Compound, Space group, System, Method, Calculated energy band gap [eV], experimental value
cubic TiPd2Ir, Fm-3m, -, optB88-vdW, 0.00, -
rhombohedral KTiPBr, R3m, -, DFT (PBEsol), 0.00, -
hexagonal Hf6NiSb2, P-62m, -, rev-vdW-DF2, 0.00, -
cubic perovskite PbSnO3, Pm-3m, -, HSEsol, 2.50, "PbSnO3 (Fd-3m): band gap 2.8 eV (powder, UV-vis diffuse reflectance)"
monoclinic ordered CdS0.625Se0.375, Pm, -0.5% uniaxial strain along [001], HSE06@PBE, 1.79, -
trigonal ordered Cd0.5Zn0.5S0.5Se0.5, P3m1, -, RPBE, 0.69, "Cd0.5Zn0.5S0.5Se0.5 (wurtzite, P63mc): band gap 2.45 eV (film, 300 K, optical transmission)"
orthorhombic TiVSi2, Pmmm, +2.4% shear strain between [100] and [010], DFT (PBE), 0.00, -
GaAlN2, P3m1, +1% biaxial strain in the (0001) plane, HSE06@PBE, 3.77, -